DFT results

| Formula | Symmetry | System | Theory | Remark | Result | observed |
|---|---|---|---|---|---|---|
| Ca3ZrTi2Si3O15 | C2/c | - | PBE0 | - | heat of formation -3.23 eV atom⁻¹ | - |
| Sc2HfS5 | C2/m | temperature: 300 | Boltzmann equation in PET-MAD, on a structure that the potential relaxed and DFT didn't | - | coherence fraction κ_C/κ_L at 300 K (MLIP, BTE) 3.00 %; 4-phonon scattering normalised by total scattering for heat-transporting modes at 300 K (phonon Boltzmann equation, MLFF) 7.0 %; MLIP-BTE mean free path Λ_50 at 50% thermal conductivity accumulation at 300 K 51.8 nm; κ_L along a at 300 K (MLIP, BTE) 3.15 W/(m K); MLIP-based phonon thermal conductivity in the b direction at 300 K from Boltzmann transport theory 7.62 W/(m K); κ_L along c at 300 K (MLIP-BTE) 4.84 W/(m K) | - |
| LaSb3Te6 | R3m | - | optB86b-vdW | - | cell volume per atom 33.9 Å³/atom | - |
| KGa(CN2)2 | I4/mcm | - | r2SCAN | - | magnetic moment per atom 0.00 μB per atom | - |
| Nd14Bi6O15 | P-4m2 | - | r2SCAN, for the best-conducting or the mean polarisation | - | lowest plasmon excitation energy (polarization-averaged or polarized along the best-conducting direction) 2.08 eV | - |
| MgIn4P4Te | Imm2 | bands: hse06, direction: fastest, kelvin: 300, field: 100, length: 50 | ensemble Monte Carlo (on r2SCAN's valleys corrected by HSE06) | - | maximum electron drift velocity 2.19 10⁷ cm/s; field required for 90% of maximum electron velocity 12 kV/cm; threshold field E_th for peak electron velocity 17 kV/cm; (v_peak − v_d(2E_peak))/v_peak for electrons 31 %; electron drift velocity at 100 kV/cm 0.91 10⁷ cm/s; average electron energy at 100 kV/cm 0.839 eV | - |
| cubic ZrN | - | - | r2SCAN+rVV10 | - | minimum plasma frequency over polarization directions 8.95 eV; intermediate principal plasma energy normalized to the largest 1; solar absorptivity of a planar surface 10 %; light transmittance τ_v of a layer of thickness 10 nm under daylight illumination 67 %; −ε_1/ε_2 at 633 nm 10.60; reflectance at 633 nm 95 % | - |
| ordered NaIn0.5Al0.5Te2 | Pc | - | r2SCAN+rVV10 | - | heat of formation -0.75 eV atom⁻¹ | - |
| In3AlP4 | I-42m | - | r2SCAN | - | magnetic moment per atom 0.00 μB per atom | - |
| Al2O3 | R-3 | temperature: 300 | Boltzmann equation in PET-MAD, on a structure that the potential relaxed and DFT didn't | - | average lattice thermal conductivity at 300 K from the Boltzmann transport equation with a machine-learned potential 12.26 W/(m K); lattice thermal conductivity along the most conductive direction at 300 K from the Boltzmann transport equation with a machine-learned potential 12.83 W/(m K); lattice thermal conductivity along the least conductive direction at 300 K (BTE, machine-learned potential) 11.10 W/(m K); ratio of κ_L along the most conductive direction to that along the least conductive at 300 K (Boltzmann transport, ML interatomic potential) 1.16; directionally averaged lattice thermal conductivity κ_L of the isotopically pure crystal at 300 K from the phonon BTE with an ML potential 12.26 W/(m K); mean relative phonon linewidth at 300 K (BTE, machine-learning potential) 1.75 % | Al2O3 (phase not stated): thermal conductivity 36 W/(m K) (alumina) |
| ordered CsSn0.5Ge0.5 | I-4c2 | temperature: 300 | r2SCAN | - | phonon thermal conductivity along the c axis at 300 K from r2SCAN Boltzmann transport calculations 0.17 W/(m K) | - |
| NaCoPdO4 | Imma | - | r2SCAN | - | incompressibility 152 GPa | - |
| CaHgSi | F-43m | temperature: 300 | Boltzmann equation in PET-MAD, on a structure that the potential relaxed and DFT didn't | - | average lattice thermal conductivity at 300 K from the Boltzmann transport equation with a machine-learned potential 0.95 W/(m K); lattice thermal conductivity along the most conductive direction at 300 K from the Boltzmann transport equation with a machine-learned potential 0.95 W/(m K); lattice thermal conductivity along the least conductive direction at 300 K (BTE, machine-learned potential) 0.95 W/(m K); ratio of κ_L along the most conductive direction to that along the least conductive at 300 K (Boltzmann transport, ML interatomic potential) 1.00; directionally averaged lattice thermal conductivity κ_L of the isotopically pure crystal at 300 K from the phonon BTE with an ML potential 0.97 W/(m K); mean relative phonon linewidth at 300 K (BTE, machine-learning potential) 5.36 % | - |
| Hf2Al3 | Fdd2 | (100)-oriented surface | r2SCAN | - | workfunction 3.95 eV | - |
| NaVO3 | R-3 | - | at 0 K, the Pockels tensor | - | largest linear electro-optic coefficient at constant strain 0.00 pm/V; maximum clamped electro-optic figure of merit n³r/ε (ε along the field) 0.00 pm/V; max. n³r^S 0.00 pm/V | - |
| BaCrP2O7 | P-1 | - | r2SCAN+U | - | cell volume per atom 13.3 Å³/atom | volume 13.11 Å³/atom (diffraction) |
| AgAsS2 | Cc | - | DD-r2SCANH with spin-orbit coupling | - | minimum direct energy gap less the fundamental gap with the dielectric-dependent hybrid DD-r²SCANH 0.41 eV | - |
| Sr3Pt3As2 | R-3m | - | HSE06 | - | density ρ 9.07 g/cm³ | - |
| Sr3Zr2Ti(BO3)6 | P-1 | - | r2SCAN | - | shear modulus G 50 GPa; modulus of elasticity in tension 130 GPa | - |
| Ba7Sn4Sb3O21 | R-3m | - | r2SCAN+rVV10 | - | polarised reflectance contrast ΔR at 633 nm 4 points; ⟨ε_2^inter⟩ (λ = 800–2500 nm) 3.0; average C_abs/V of a small sphere in water (λ = 700–1350 nm) 35.7 μm² per μm³; average C_abs/V of a small sphere in water (λ = 400–700 nm) 4.4 μm² per μm³ | - |
| Rb3BaBi4O12 | P4/mmm | - | G0W0 from r2SCAN | - | Fermi-level band narrowing in r2SCAN-based single-shot GW -27 %; occupied bandwidth from G₀W₀ on top of r²SCAN 12.51 eV; G0W0 quasiparticle weight at the Fermi level (r2SCAN starting point) 0.62 | - |
| ordered K0.5Na0.5SbSe2 | P-1 | - | r2SCAN+rVV10 | - | incompressibility 21 GPa | - |
| breyite (CaSiO3) | - | - | r2SCAN | - | magnetic moment per atom 0.00 μB per atom | - |
| Sc2MgB6 | P6/mmm | - | r2SCAN | - | density ρ 3.34 g/cm³; E_hull (compound itself excluded from the hull) -3 meV per atom; cohesive energy 5.88 eV atom⁻¹; density of states at the Fermi level 0.18 per eV per atom | - |
| MnFeF5 | C2/c | - | HSE06, on the structure from r2SCAN+U | - | ε_∞ 2.56 | - |
| Hf2Sn4Ta2O13 | C222_1 | - | r2SCAN | - | calculated band-gap energy 1.86 eV | - |
| InGa5Hf9N9S3Cl3 | P-3 | - | r2SCAN+rVV10 | - | density ρ 7.90 g/cm³; cohesive energy 6.11 eV atom⁻¹; density of states at the Fermi level 0.099 per eV per atom | - |
| Tb12P3Se10 | R3 | - | r2SCAN | - | cell volume per atom 24.6 Å³/atom | - |
| Sn4Ge4SeS7 | P21 | (10-1) surface | r2SCAN+rVV10 | - | surface energy 0.48 J/m2 | - |
| HgNiO2 | R-3m | temperature: 300 | r2SCAN+U | - | 4-phonon to total scattering rate ratio τ_4ph⁻¹/τ_tot⁻¹ for heat-carrying modes (phonon BTE, r2SCAN+U, 300 K) 9.0 %; r2SCAN+U BTE phonon MFP at 50% thermal conductivity accumulation at 300 K 61.8 nm | - |
| Li3MgGeP3 | Cm | bands: hse06, direction: fastest, kelvin: 300, field: 100, length: 50 | ensemble Monte Carlo (on r2SCAN's valleys corrected by HSE06) | with couplings borrowed from higher states, still rising where the simulation ends | maximum electron drift velocity 1.86 10⁷ cm/s | - |
| CrMo2N6H6 | P6_3/mcm | - | r2SCAN+rVV10 | - | magnetic moment per atom 0.00 μB per atom | - |